First-principles data

Formula  Space group  Case  Functional  Volume per atom [Å^3/atom]  experiment
Ni2AlO4 (nickel aluminum oxide)  Fd-3m, #227  -  r²SCAN  9  -
InLiS (indium lithium sulfide)  P4/mmm, #123  -  PBEsol  21  -
CoFe7B4 (cobalt iron boride)  Cmm2, #35  -  PET-OMat-S (machine-learned potential)  9  -
A15 V3Sn  Pm-3n, #223  -  SevenNet-0 (machine-learned potential)  15  volume 15.35 Å³/atom (diffraction)
Ti3Mo2N5 (titanium molybdenum nitride)  R-3m, #166  -  PBEsol  10  -
ordered Sc0.25In0.25Al0.5N  I-4, #82  under biaxial strain of +1% in the (001) plane  MACE-MPA-0 (machine-learned potential)  13  -
spinel magnesium indate  Fd-3m, #227  -  MACE-MPA-0 (machine-learned potential)  13  -
GdNi2Si3 (gadolinium nickel silicide)  P6/mmm, #191  -  PET-OMat-S (machine-learned potential)  14  -
CdZn5Se6 (cadmium zinc selenide)  Amm2, #38  -  SevenNet-0+D3(BJ) (machine-learned potential)  25  -
Pb2WO5 (lead tungsten oxide)  C2/m, #12  -  PBE  19  -
Mo2Al  I4/mmm  -  PET-OMat-S (machine-learned potential)  16  -
Cd2Hg2SeSTe2  Pmm2  -0.75% biaxial strain in the (010) plane  PBE+D4  31  -
ordered Ge0.5Si2.5N4  Pm, #6  -  PET-OMat-S+D3(BJ) (machine-learned potential)  11  -
CdMg4S4Te  R3m  -2% biaxial strain in the (0001) plane  PBE  25  -
Mn2PCl  R-3m, #166  at 1.5 GPa  PBE  17  -
Zr4CN2  I4/mmm, #139  -  PBEsol  14  -
MgMnSnO4  Imma  -  PBE+U  12  -
ordered CdS0.375Te0.625  P3m1, #156  under uniaxial strain of +2% in the [0001] direction  PBEsol  31  -
Cs2PbZnBr6  Pmm2  at 2 GPa  LDA  31  -
intermetallic PtCu2Al3  P4/mmm, #123  -  PET-OMat-S (machine-learned potential)  14  -
cuprite dicopper oxide  -  -  r²SCAN  13  volume 12.97 Å³/atom (diffraction)
B2 ZrPd  -  -  PBEsol  18  -
L12-ordered Fe3Au  -  -  WC  13  -
NaLaZn2Cd2P4  Pm  +3% uniaxial strain along [010]  CHGNet 0.3.0 (machine-learned potential)  22  -